DFT results

Cs2MoOF5 (I4mm) by DFT-HSE06 → mean atomic volume 22.3 Å3/atom
Ga2AlAs3 (Cmc21) by DFT-r2SCAN → orientationally averaged electronic relative permittivity ε_r,∞ 9.996, n_∞ (orientational average) 3.162
PdNa2O3 (No. 12) by DFT-r2SCAN (remark: doubtful) → directionally averaged hole effective mass (harmonic mean) 2.070 m0
Zr2ZnAl (P4/mmm) by optB88-vdW → average DOS within approximately ±0.2 eV of the Fermi level 0.814 states/eV per atom, average electron speed at the Fermi level 3.362 10⁵ m/s
LaCu2Au (P4/mmm) by DFT-HSE06 → average DOS within approximately ±0.2 eV of the Fermi level 0.480 states/eV per atom, average electron speed at the Fermi level 6.053 10⁵ m/s, VRH shear modulus G 9.62 GPa, Young's modulus E in the Hill approximation 27.45 GPa, elastic tensor component C11 82.87 GPa, elastic tensor component C12 66.15 GPa
β-HgCu2I4 (No. 121) by DFT-HSE06 → lowest optical phonon frequency at Γ (imaginary shown as negative) 38.80 cm⁻¹
MgLa3Y2 (P4/mmm) by MACE-MPA-0 (machine-learned potential) → lowest optical phonon frequency at Γ (imaginary shown as negative) 50.19 cm⁻¹
Co2MnGe (No. 225) by MACE-MPA-0 (machine-learned potential) → lowest optical phonon frequency at Γ (imaginary shown as negative) 207.7 cm⁻¹
KGeAs (No. 156) by PBEsol+D3 → B_0 36 GPa
HfNb3PdIn (P1) by HSE12s → mean atomic volume 18.3 Å3/atom
hcp In (P63/mmc) by rev-vdW-DF2 → average DOS within approximately ±0.4 eV of the Fermi level 0.468 states/eV per atom
AuCu2VSe4 (P-42m) by TM → formation energy per atom -0.32 eV per atom
Ti2Nb (Cmcm) by MACE-MPA-0 (machine-learned potential) → formation energy per atom 0.06 eV per atom
GeSSe (No. 164) by r2SCAN+rVV10 → ρ 4.752 g/cc, mean nearest-neighbour distance 2.468 Å, unit-cell parameter a 3.506 Å, c-axis length 12.06 Å, Ge-site bond length averaged over the 6 nearest neighbours 2.482 Å [observed: GeSSe (α): density = 4 g/cm³]
wurtzite CdS (P63mc), -0.75% uniaxial strain along [1-100] by optB86b-vdW → mean atomic volume 25.4 Å3/atom [observed: unstrained CdS (P63mc): volume = 25.12 Å³/atom (diffraction)]
AuYSe2 (No. 166) by DFT-r2SCAN → mean atomic volume 30.3 Å3/atom
Cu4Si (No. 121) by SOGGA (remark: doubtful: it includes the strain energy of another functional's geometry) → formation energy per atom 0.06 eV per atom
Ti2Zr3VN6 (No. 164) by PET-OMat-S (machine-learned potential) → elastic tensor component C44 160.2 GPa, Poisson's ratio (Hill) 0.269, v_L (polycrystal) 8.042 km/s, polycrystalline transverse sound velocity 4.519 km/s, θ_D^el 677.7 K
B4PAs2Sb (No. 160), +1% biaxial strain in the (11-20) plane by GFN1-xTB (tight binding) → strain energy E_s 2.988 meV/atom, average in-plane normal stress (+ tensile, − compressive) 3.447 GPa
TaGaO4 (No. 216) by DFT (LDA) (remark: doubtful: it includes the strain energy of another functional's geometry) → formation energy per atom -2.59 eV per atom
Pd2LuBaP2 (No. 12) by DFT-r2SCAN → unit-cell parameter a 7.221 Å, b-axis lattice constant 4.169 Å, c-axis length 8.365 Å, ρ 7.742 g/cc, mean nearest-neighbour distance 2.670 Å, mean Lu–neighbor distance (12 nearest neighbors) 2.994 Å
Ga5AlP5As (P3m1) by DFT-HSE06 → mean atomic volume 20.8 Å3/atom
Ag2AcBS4 (No. 23) by DFT-HSE06 (remark: doubtful) → mean atomic volume 20.1 Å3/atom
Rh4ScMg (No. 216) by DFT-PBEsol → B_0 183 GPa
AlInMn (No. 131) by DFT-HSE06 (remark: not the ground state; doubtful) → VRH shear modulus G 31.56 GPa, Young's modulus E in the Hill approximation 78.26 GPa, elastic tensor component C11 105.0 GPa, elastic tensor component C12 -6.78 GPa, elastic tensor component C13 43.56 GPa, elastic tensor component C33 95.52 GPa
CrV7 (No. 139), +3% biaxial strain in the (001) plane by DFT-r2SCAN → lowest optical phonon frequency at Γ (imaginary shown as negative) 143.1 cm⁻¹
ZrHfN2O (No. 107) by DFT (LDA) (remark: doubtful) → electron effective mass m* 0.30 m0
RuSc2PbO6 (No. 146), +1% biaxial strain in the (0001) plane by DFT-PBEsol → total magnetic moment per atom 0.20 μ_B/atom
Pd4AuIn (P-1) by optB88-vdW → average DOS within approximately ±0.4 eV of the Fermi level 0.601 states/eV per atom
Mg4STe3 (No. 160) by DFT-r2SCAN (remark: without LO-TO splitting) → highest Γ-point phonon frequency 364 cm⁻¹
SnAu3 (No. 59) by optB86b-vdW → calculated E_gap 0.00 eV
Sn2Ge3SSe4 (No. 160) by DFT-PBEsol → unit-cell parameter a 3.997 Å, c-axis length 50.02 Å, ρ 5.782 g/cc, mean nearest-neighbour distance 2.745 Å